Computed values

NiSO4 (Cmcm, No. 63) / r2SCAN+D3 / formation energy: -1.43 eV atom⁻¹; vs experimental value: formation enthalpy -873 kJ/mol (orthorhombic, 298 K)
L21 Cu2NiSn / r2SCAN0 / formation energy: 0.07 eV atom⁻¹; vs experimental value: Cu2NiSn (alloy, Fm-3m): formation enthalpy -56.39 kJ/mol (298 K, tin solution drop calorimetry)
TmFeO3 (Pnma, No. 62) / HSE06 / formation energy: -2.79 eV atom⁻¹
CsGdCdSe3 (Cmcm, No. 63) / revPBE / formation energy: -1.36 eV atom⁻¹
rock-salt TiN (Fm-3m) / MS2 / formation energy: -1.85 eV atom⁻¹; vs experimental value: formation enthalpy -80.5 kcal/mol (face-centred cubic)
Ruddlesden–Popper Sr3Ti2O7 / optB88-vdW / formation energy: -3.43 eV atom⁻¹
Lu2O3 (Ia-3, No. 206) / r2SCAN / formation energy: -3.84 eV atom⁻¹; vs experimental value: formation enthalpy -1878.2 kJ/mol (298.15 K)
Cs2Cd3Te4 (Ibam) / optB86b-vdW / formation energy: -0.72 eV atom⁻¹